Simulation summary

| Crystal | Space group | Case | Theory | Volume [Å³/atom] | measured |
|---|---|---|---|---|---|
| InGaPAs | P3m1 | +3% biaxial strain in the (0001) plane | SevenNet-l3i5 (machine-learned potential) | 26.2 | - |
| 3R-niobium(IV) selenide | - | under biaxial strain of -3% in the (0001) plane | PBE+D3(BJ) | 19.8 | unstrained NbSe2 (R3m): volume = 21.62 Å³/atom (diffraction) |
| hexagonal lanthanum trichloride | - | under biaxial strain of -2.4% in the (0001) plane | PET-MAD-S 1.6 (machine-learned potential) | 26.2 | - |
| La2SSe2 | P-6m2 | under biaxial strain of -1.5% in the (10-10) plane | PET-OMat-S+D3(BJ) (machine-learned potential) | 33.4 | - |